DFT results

compound & space group & case & theory & average volume per atom [Å³ per atom] & measured \\
\hline
zinc-blende indium(III) phosphide & - & +1% biaxial strain in the (110) plane & HSE06 & 26.0 & unstrained InP (F-43m): volume 25.41 Å³/atom (diffraction) \\
Ag$_{2}$In & Cmcm & - & PBEsol & 18.3 & - \\
YNi4Ga & Cmmm & - & PBEsol & 13.6 & - \\
LaAu$_{2}$Zn$_{2}$ & I4/mmm & - & r2SCAN & 20.9 & - \\
BaSrMg4Au2Ag2 & Amm2 & - & HSE06 & 25.7 & - \\
SrPtTeO$_{6}$ & P312 & -3% biaxial strain in the (0001) plane & MACE-MPA-0 (machine-learned potential) & 14.3 & - \\
In$_{3}$AlP$_{3}$Sb & R3m & - & r2SCAN & 26.4 & - \\
LaYCo & Immm & - & AM05 & 24.7 & - \\
In$_{2}$PBi & I$\bar{4}$2d & - & r2SCAN & 31.4 & - \\
CsKNa$_{2}$S$_{2}$ & P4mm & - & r2SCAN & 28.3 & - \\
SnSi$_{6}$C & P$\bar{4}$2m & - & GFN1-xTB (tight binding) & 19.7 & - \\
Ga$_{2}$SeS$_{2}$ & Cm & - & LDA & 23.5 & - \\
BaWS$_{4}$ & I4$_{1}$/a & - & PBEsol & 27.5 & - \\
LaRu2GeAs & I4mm & - & vdW-DF3-opt1 & 18.5 & - \\
AgCuSc2Se4 & I-42m & - & r2SCAN & 25.8 & - \\
Y2TeS & P63/mmc & - & BEEF-vdW & 25.1 & - \\
LiScC & F$\bar{4}$3m & -1% uniaxial strain along [111] & LDA & 11.8 & - \\
Pd2AgZn & P4/mmm & - & rMS-RPBEl & 15.0 & - \\
Lu$_{2}$ScBiO$_{6}$ & R3 & - & PBEsol & 13.6 & - \\
copper(II) oxide & P4$_{2}$/mmc & - & vdW-DF3-opt2 & 10.9 & CuO (C2/c): volume 10.13 Å³/atom (diffraction) \\
Co$_{4}$P$_{4}$Se$_{3}$S & R3 & - & r2SCAN+rVV10 & 14.1 & - \\
cesium tetrahydroborate & F$\bar{4}$3m & - & PBEsol & 15.6 & - \\
CH4 & I-43m & at 1 GPa & PBEsol+D3(BJ) & 7.6 & - \\
Al$_{6}$PAs$_{5}$ & P$\bar{4}$m2 & at 1 GPa & GFN1-xTB (tight binding) & 21.3 & - \\
YHgNS & R$\bar{3}$m & - & HSE06+D3(BJ) & 18.9 & - \\
Cd3HgSe3Te & Cm & - & LDA & 28.4 & - \\
TiNiGe & Pnma & - & PET-OMAD-S (machine-learned potential) & 13.5 & - \\
ordered WS$_{1.5}$Te$_{0.5}$ & P3m1 & +1% uniaxial strain along [11-20] & r2SCAN+D3(BJ) & 19.7 & - \\
Cu3Rb2KAsP & R3m & - & r2SCAN+D3(BJ)-ATM & 25.3 & - \\
Cs$_{2}$InGaSe$_{4}$ & C2 & - & SCAN+rVV10 & 35.2 & - \\
Fr$_{2}$GeCl$_{4}$ & I4/mmm & - & PBEsol & 33.8 & - \\
Rh4SrBaGe2As2 & Amm2 & - & HSE06 & 20.4 & - \\